Simulation summary

When strontium platinum oxide (SrPtO3) (Imma) (-2% (100) biaxial strain) is calculated with MACE-MPA-0 (machine-learned potential) (remark: without LO-TO splitting), the highest Γ-point phonon frequency is 574 cm^-1.
When Ge3O4 (P21/c) is calculated with HSE06 hybrid DFT, the calculated band gap is 3.58 eV.
We ran r2SCAN+D3(BJ)-ATM on cesium rubidium gold oxide (CsRbAu2O4) (Amm2) and found that its V/N is 22.7 Å3/atom.
When Zn2Si (Fm-3m) (+1% biaxial strain in the (001) plane) is calculated with DFT (PBEsol), the min. optical phonon freq. at Γ (imag. as negative) is 133.3 cm^-1.
When strontium gallium phosphide (SrGa2P2) (P63/mmc) (in the SrAl2P2 lattice) is calculated with HSE06 hybrid DFT, the calculated band gap is 0.77 eV.
We ran DFT-LDA on HfOsIrAl (F-43m) (remark: doubtful: the gap is so narrow that the bands may be inverted) and found that its directional harmonic mean hole mass ⟨1/mh*⟩⁻¹ is 0.097 mₑ.
We ran DFT (PBEsol) on cesium copper sulfide (CsCuS) (Cmcm) (uniaxially strained by -1.2% along [010]) (remark: without LO-TO splitting) and found that its highest Γ-point phonon frequency is 433 cm^-1.
We ran DFT (PBEsol) on AuInSn intermetallic (P63mc) and found that its density of states within about 0.2 eV of the Fermi energy is 0.422 states/eV per atom, its unscreened plasma energy averaged over polarisation directions is 6.988 eV, its in-plane Drude plasma frequency is 7.316 eV, its unscreened plasma frequency along c is 6.281 eV, its orientation-averaged ρλ product is 10.32 10⁻¹⁶ Ω m² and its ab-plane ρ × λ is 9.663 10⁻¹⁶ Ω m².
We ran r2SCAN meta-GGA on NaCl-type BaO (-1% (001) biaxial strain) and found that its min. optical phonon freq. at Γ (imag. as negative) is 72.33 cm^-1, its lattice thermal conductivity (κxx + κyy + κzz)/3 at 300 K is 3.918 W/mK, its κ_lat ⊥ c at 300 K is 3.995 W/mK, its c-axis component of the lattice thermal conductivity tensor at 300 K is 3.763 W/mK and its average lattice thermal conductivity of the isotopically pure crystal at 300 K is 3.925 W/mK. In experiments on unstrained BaO (Fm-3m), the thermal conductivity is 2.3 W/(m K) (300 K) and the thermal conductivity is 3 W/(m K) (ceramic, 298 K).
We ran DFT (PBEsol) on platinum sulfide (PtS) (P42/mmc) and found that its Voigt–Reuss–Hill shear modulus is 33.83 GPa, its isotropic Young's modulus in the Voigt–Reuss–Hill (VRH) scheme is 94.36 GPa, its stiffness matrix element C11 is 210.8 GPa, its stiffness matrix element C12 is 66.15 GPa, its stiffness matrix element C13 is 139.7 GPa and its stiffness matrix element C33 is 326.8 GPa.
When magnesium zinc oxide (Mg3ZnO4) (P-6m2) (uniaxially strained by +1% along [11-20]) is calculated with PET-OMAD-S (machine-learned potential), the V/N is 11.2 Å3/atom.
We ran rev-vdW-DF2 on SrCaAg2Ga2 (P-3m1) and found that its density of states within about 0.2 eV of the Fermi energy is 0.653 states/eV per atom.
We ran MACE-MPA-0 (machine-learned potential) on TiAuGa (F-43m) and found that its V/N is 18.9 Å3/atom.
When Cu2Al2SeSTe2 (C2) is calculated with r2SCAN meta-GGA, the V/N is 23.5 Å3/atom.
When Mo2STe3 (P-3m1) (-1% (0001) biaxial strain) is calculated with rVV10, the min. optical phonon freq. at Γ (imag. as negative) is 14.66 cm^-1.
When C3Si (Pmma) is calculated with SevenNet-l3i5 (machine-learned potential) (remark: doubtful: it relaxed to a cell whose proportions differ from the given one's by over 8%; without LO-TO splitting), the highest Γ-point phonon frequency is 1123 cm^-1.
We ran r2SCAN meta-GGA on Mo3Ir intermetallic (Pm-3n) (uniaxially strained by -2% along [111]) and found that its lattice parameter along the a axis is 4.958 Å, its crystal density is 13.09 g/cm3, its average nearest-neighbor distance ⟨dNN⟩ is 2.548 Å, its shortest Ir–neighbor distance in the first coordination shell is 2.756 Å, its largest Ir–ligand distance in the first coordination shell is 2.787 Å and its average transverse strain is 0.726 %. In experiments on unstrained Mo3Ir (Pm-3n), a = 4.968 Å (diffraction).
When NaLiSc2Te4 (I-4) (on the lattice of NaLiGa2Te4) is calculated with M06-HF, the calculated Eg^dir is 7.740 eV.
When beryllium cadmium oxide (BeCd3O4) (I-42m) is calculated with MS-PBEl, the ΔHf is -1.29 eV/atom.
We ran HSE06 hybrid DFT on TaNb2Al intermetallic (P4/mmm) and found that its stiffness matrix element C33 is 276.2 GPa, its stiffness matrix element C44 is 67.73 GPa, its Poisson's ratio (Hill) is 0.326, its longitudinal sound speed in the polycrystalline material is 5.353 km s⁻¹, its polycrystalline transverse sound velocity is 2.720 km s⁻¹ and its θD from elastic constants is 351.0 K.
We ran HLE16 on BaSrAgBi intermetallic (F-43m) (remark: doubtful: the gap is so narrow that the bands may be inverted) and found that its electron effective mass is 0.18 mₑ.
We ran r2SCAN meta-GGA on WPt (Pmma) and found that its ΔHf is -0.24 eV/atom.
When Hf4GeSi (I422) is calculated with rev-vdW-DF2, the ΔHf is -0.74 eV/atom.
When Ta4CSb2P (P-3m1) is calculated with OFR2, the density of states within about 0.2 eV of the Fermi energy is 0.479 states/eV per atom.
We ran GW (G₀W₀@HSE06) on zinc-blende ZnS (-1% (110) biaxial strain) and found that its calculated Eg^dir is 3.906 eV. In the lab, unstrained ZnS (sphalerite, F-43m) shows a band gap of 3.6 eV.
We ran HLE17 on CuAlSnSe4 (I-4) (+2% biaxial strain in the (001) plane, other dimensions held) and found that its calculated band gap is 1.25 eV. Measurements on unstrained CuAlSnSe4 (tetragonal) find a band gap of 1.9 eV.
We ran PET-OMAD-S+D3(BJ) (machine-learned potential) on titanium tin oxide (TiSnO4) (I-4m2) (+4.5% (001) biaxial strain) and found that its V/N is 12.9 Å3/atom.
We ran WC on VPt (P4/mmm) (+2% biaxial strain in the (001) plane) and found that its calculated band gap is 0.00 eV.
When BaMgAl intermetallic (I4/mmm) (uniaxially strained by -2% along [110]) is calculated with r2SCAN meta-GGA, the V/N is 31.8 Å3/atom.
We ran LAK on α-PbO2-type GeO2 (under +1.8% shear between [001] and [010]) and found that its calculated Eg^dir is 2.973 eV. When unstrained GeO2 (rutile, P42/mnm) is measured, the band gap is 4.68 eV (10 K, optical absorption).
When aluminum hafnium titanium oxide (Al4HfTiO10) (Amm2) is calculated with HSE06 hybrid DFT, the V/N is 10.6 Å3/atom.
We ran DFT-LDA on Co2PdAl3 (P-3m1) and found that its total magnetic moment per atom is 0.00 μ_B/atom.